First-principles data

Compound & Symmetry & experiment & Functional & Remark & Result \\
\hline
tetragonal zircon BVO & I4_1/amd & a = 7.3, c = 6.457 Å (powder) & MS2 & - & a-axis lattice constant 7.312 Å; c-axis lattice parameter 6.412 Å \\
stannite CZGSe & - & a = 5.62, c = 11.06 Å (stannite) & r2SCAN & - & a-axis lattice constant 5.580 Å; c-axis lattice parameter 11.187 Å \\
Cs2Ba3P4O14 & P2_12_12_1 & a = 9.017, b = 9.606, c = 18.689 Å (296 K, diffraction, on the paper's own axes) & AM05 & - & a-axis lattice constant 8.978 Å; b-axis length 9.789 Å; c-axis lattice parameter 18.796 Å \\
C15 Pt2Tm & - & a = 7.556 Å (diffraction) & LAK & - & a-axis lattice constant 7.670 Å \\
CdBi2S4 & C2/m & a = 13.12, b = 3.986, c = 14.623 Å (single crystal, 296.2 K, single-crystal X-ray diffraction, on the paper's own axes) & HSE06 & - & a-axis lattice constant 13.188 Å; b-axis length 3.980 Å; c-axis lattice parameter 15.021 Å; crystallographic angle β 115.16 degrees \\
GaDy4SbS9 & Aea2 & a = 13.476, b = 13.81, c = 14.011 Å (293 K, diffraction, on the paper's own axes) & MS2 & - & a-axis lattice constant 13.433 Å; b-axis length 13.730 Å; c-axis lattice parameter 14.035 Å \\
rock salt lithium bromide & Fm-3m & a = 5.5 Å (rock-salt, powder X-ray diffraction) & PBEsol & - & a-axis lattice constant 5.413 Å \\
monoclinic copper germanium sulfide & Cc & a = 5.3 Å (on the paper's own axes) & optB86b-vdW & - & a-axis lattice constant 6.445 Å; b-axis length 11.248 Å; c-axis lattice parameter 6.481 Å; crystallographic angle β 109.06 degrees \\
In3Ce & Pm-3m & a = 4.69 Å (single crystal, powder X-ray diffraction) & HSE06+D3 & - & a-axis lattice constant 4.624 Å \\
7M-calcium pyrotantalate & - & - & LDA & - & a-axis lattice constant 12.567 Å; b-axis length 7.290 Å; c-axis lattice parameter 41.922 Å; crystallographic angle β 95.59 degrees \\
cobalt triphosphide skutterudite & - & a = 7.707 Å & rev-vdW-DF2 & - & a-axis lattice constant 7.709 Å \\
thallium bismuth telluride & R-3m & a = 4.526, c = 23.12 Å (X-ray diffraction) & HSE06 & - & a-axis lattice constant 4.537 Å; c-axis lattice parameter 23.758 Å \\
SnGaKSe4 & I222 & - & r2SCAN0 & - & a-axis lattice constant 6.436 Å; b-axis length 8.310 Å; c-axis lattice parameter 8.295 Å \\
ferroelectric tin hypothiodiphosphate & - & a = 9.378, b = 7.488, c = 6.513 Å (ferroelectric monoclinic Pn, Pn setting, x-ray diffraction, on the paper's own axes) & LAK & it relaxed far from the starting structure & a-axis lattice constant 6.729 Å; b-axis length 7.660 Å; c-axis lattice parameter 12.129 Å; crystallographic angle β 123.86 degrees \\
AlLa & Cmcm & - & RPBE & - & a-axis lattice constant 9.566 Å; b-axis length 7.837 Å; c-axis lattice parameter 5.832 Å \\
rock salt lanthanum monoselenide & - & a = 6.048 Å (diffraction) & PBEsol & - & a-axis lattice constant 6.019 Å \\
kieserite-type FeSO4·H2O & - & a = 7.04, b = 7.576, c = 7.745 Å (single crystal, 113 K, single-crystal XRD, on the paper's own axes) & HSE06+D3 & D3 may have made this false & a-axis lattice constant 6.923 Å; b-axis length 7.626 Å; c-axis lattice parameter 7.595 Å; crystallographic angle β 116.29 degrees \\
cubic double perovskite barium zinc tungstate & - & a = 8.118 Å (diffraction) & PBE+U & - & a-axis lattice constant 8.203 Å \\
PbFeO(BO3) & Pnma & a = 6.984, b = 5.974, c = 8.345 Å (diffraction, on the paper's own axes) & revTPSS & - & a-axis lattice constant 6.729 Å; b-axis length 5.944 Å; c-axis lattice parameter 8.679 Å \\
CoSc2 & I4/mcm & a = 6.374, c = 5.616 Å (CuAl2 type) & r2SCAN & - & a-axis lattice constant 6.325 Å; c-axis lattice parameter 5.623 Å \\
scandium(III) chloride & R-3 & a = 6.38, c = 17.78 Å (α-TiCl3 type, X-ray diffraction) & RPBE & - & a-axis lattice constant 6.617 Å; c-axis lattice parameter 21.768 Å \\
fluorite CdF2 & Fm-3m & a = 5.39 Å (cF12) & OFR2 & - & a-axis lattice constant 5.368 Å \\
lithium triniobate & P2_1/c & a = 7.459, b = 5.034, c = 15.27 Å (crystal structure determination, on the paper's own axes) & PBE0 & - & a-axis lattice constant 7.482 Å; b-axis length 5.016 Å; c-axis lattice parameter 15.314 Å; crystallographic angle β 107.24 degrees \\
rhombohedral perovskite praseodymium aluminate & - & a = 5.334, c = 12.97 Å (rhombohedral, hexagonal cell) & revTPSS & - & a-axis lattice constant 5.354 Å; c-axis lattice parameter 12.991 Å \\